DFT results

| crystal | space group | case | functional | average volume per atom [Å^3/atom] | experiment |
|---|---|---|---|---|---|
| ordered Ge₀.₁₂₅Si₀.₈₇₅ | Cm | under an applied pressure of 0.5 GPa | Tersoff (force field) | 20.2 | - |
| Cd₃S₃SeZn | P1 | - | Stillinger-Weber (force field) | 24.2 | - |
| rocksalt HfN | - | - | r2SCAN+rVV10 | 11.4 | volume = 11.53 Å³/atom (diffraction) |
| ordered Ge₀.₆₂₅Si₀.₃₇₅ | Pmm2 | - | Tersoff (force field) | 21.6 | - |
| SnSSe | P2/m | - | optB88-vdW | 25.5 | - |
| vacancy-ordered double perovskite Cs₂I₆Sn | - | -1% isotropic strain within the (110) plane | PBE+D3 | 46.8 | unstrained Cs2I6Sn (Fm-3m): volume = 43.67 Å³/atom (293 K, diffraction) |
| C₅Nb₄Ti₄ | Cm | - | PET-OMat-S (machine-learned potential) | 13.0 | - |
| GeSi2O6 | C2 | +1.6% biaxial strain in the (001) plane | rigid-ion Morse (force field) | 14.2 | - |